DFT results

## BaTa2O3(AsO4)2 (space group #166)
r2SCAN results
mean atomic volume: 15.6 Å³/atom

## Na3ScV2O8 (space group C2/m)
r2SCAN results
mean atomic volume: 13.1 Å³/atom

## LaRh2Ge2 (space group I4/mmm)
r2SCAN results
mean atomic volume: 18.7 Å³/atom

## Ho4Ru4Ir4Si8H (space group Fmm2), no spin
r2SCAN results
mean atomic volume: 15.6 Å³/atom

## LaNiH4 (space group #63)
r2SCAN results
mean atomic volume: 9.5 Å³/atom

## As2O3 (space group #36)
r2SCAN results
mean atomic volume: 17.7 Å³/atom
experiment: As2O3 (P21/c): volume 16.56 Å³/atom (diffraction)

## Tb3Cu4Si4 (space group #71)
r2SCAN results
mean atomic volume: 16.8 Å³/atom
experiment: volume 16.72 Å³/atom (diffraction)

## cubic Be3N2
r2SCAN results
mean atomic volume: 6.7 Å³/atom
experiment: volume 6.75 Å³/atom (diffraction)

## Th3CN2 (space group #164)
PBE results
mean atomic volume: 18.0 Å³/atom

## Rh3PbGe2 (space group #14)
r2SCAN results
mean atomic volume: 16.8 Å³/atom

## CaMg2S3 (space group #164)
r2SCAN+rVV10 results
mean atomic volume: 19.2 Å³/atom

## ScMn4Al8 (space group I4/mmm)
r2SCAN results
mean atomic volume: 15.0 Å³/atom
experiment: volume 14.99 Å³/atom (diffraction)